First-principles data

compound	symmetry	system	theory	remark	computed electronic band gap [eV]	observed
stishovite (silica)	P4_2/mnm	(1 0 0) surface, 8.5 Å film	PBE0@PBE	-	7.27	bulk SiO2 (P42/mnm): optical gap 8.75 eV (single crystal, 290 K, optical absorption threshold)
ZnSnAs2	P3m1	(11-20) surface, 8.4 Å film	LDA	-	0.62	bulk ZnSnAs2 (sphalerite): band gap 0.7 eV (298 K, high-temperature form, approximate)
magnesium zinc oxide MgZn3O4	Pm-3m	-	PBE+D3(BJ)	-	1.09	Mg0.25Zn0.75O (alloy, wurtzite, P63mc): band gap 3.8 eV (film, 300 K, optical absorption)
monoclinic hafnium oxide	P2_1/c	(0 1 0) surface, 7.7 Å film	PBEsol	-	1.96	bulk HfO2 (monoclinic, P21/c): band gap 6.0 eV (approximate)
Ge2SbAlSe5	P3m1	two-dimensional structure, 1 layer	HSE06@PBE	-	0.98	-
MnPtSe3S	-	sheet	r²SCAN	-	0.58	-
tin silicide SnSi2	Imma	(1 1 0) surface, 7.7 Å film, hydrogen-capped	PBE	-	1.52	-
hafnium tantalum tin sulfide HfTaSn2S8	P2/m	two-dimensional structure, 2 layers	PBE+D3(BJ)	-	0.00	-
PbSnGe2F8	P1	-	LDA	doubtful: it relaxed to a cell whose proportions differ from the given one's by over 8%	3.40	-
Al3As2P	Cmc2_1	-	HSEsol	-	2.42	-
PtNiCu2	Cm	(010) surface, 6.6 Å film	PBEsol	-	0.00	-
In2BrI	C2/m	-	LDA (VWN)	-	0.87	-
CsLiCrO4	F-43m	(110) surface, 8.7 Å film	PBE0	doubtful	4.26	-
Zn5S4Te	I-4m2	-	HSE06	-	2.08	-
CuSn4 intermetallic	Ccce	(1 1 0) surface, 11.1 Å film	revPBE	-	0.00	-
Mg6SiGe2	Immm	(1 0 0) surface, 9.1 Å film	HSE06	-	0.85	-